{"compound": "ordered AlAs0.875Sb0.125", "space_group": "Pm", "system": "Al_As^0 (site 6 of 7), 32-atom cell, from the pure elements", "method": "TPSS", "remark": "doubtful: it includes the strain energy of another functional's geometry", "E_f [eV]": 3.83}
{"compound": "Mg6Zn6S5ClSe6", "space_group": "Cm", "system": "close pair", "method": "CHGNet 0.3.0+D3(BJ) (machine-learned potential)", "binding energy Eb of the defect pair (negative for attraction) [eV]": 0.334}
{"compound": "AsNbSi(100) slab", "space_group": "P4/nmm", "system": "8.7 Å film", "method": "LDA", "remark": "doubtful: it includes the strain energy of another functional's geometry", "surface formation energy [J m-2]": 2.19}
{"compound": "Cd5S4Se", "space_group": "R3m", "system": "(11-20) surface, 8.3 Å film", "method": "AM05", "ionization potential (IP) [eV]": 5.80}
{"compound": "Li2TaNbO6", "space_group": "R3", "system": "Hg substituting for Li (site 1 of 2), 1 in 8", "method": "PBE", "lattice constant a [Å]": 5.292, "unit cell dimension c [Å]": 13.95, "average distance from the dopant site to its 6 nearest neighbors [Å]": 2.516, "volumetric strain based on volume per atom [%]": 3.943}
{"compound": "FeNiSi2(100) slab", "space_group": "P2_1", "system": "13.4 Å film", "method": "PBEsol", "remark": "doubtful: it includes the strain energy of another functional's geometry", "surface formation energy [J m-2]": 1.93}
{"compound": "ordered CdTe0.5S0.5", "space_group": "P-4m2", "method": "PBE", "remark": "doubtful: it includes the strain energy of another functional's geometry", "formation energy referenced to the F-43m phases of CdS and CdTe [meV atom⁻¹]": 38.61}
{"compound": "NbSi6TaTi", "space_group": "P2", "system": "In_Si (next to 1 Nb, 5 Si, 1 Ta and 3 Ti), 1 in 24", "method": "r2SCAN", "remark": "doubtful: it includes the strain energy of another functional's geometry", "substitution energy [eV]": 1.71}
{"compound": "ordered Ga0.5Al0.5P(11-20) slab", "space_group": "P3m1", "system": "11.5 Å film", "method": "PET-OMAD-S+D3(BJ) (machine-learned potential)", "surface formation energy [J m-2]": 1.16}
{"compound": "double perovskite La2LiO6Ru(010) slab", "system": "11.6 Å film", "method": "r²SCAN+D3(BJ)-ATM", "remark": "not the ground state", "ionization potential (IP) [eV]": 5.51}
{"compound": "Se2V", "space_group": "P-3m1", "system": "two-dimensional structure, 2 layers", "method": "LDA", "remark": "not the ground state; doubtful", "E_vac − EF [eV]": 5.34, "experiment": "Se2V (P-3m1): work function 5 eV (film, 1 layer, 300 K, synchrotron photoemission)"}
{"compound": "AlAs3Ga2", "space_group": "P3m1", "method": "PBEsol", "volume per atom [Å³/atom]": 23.0}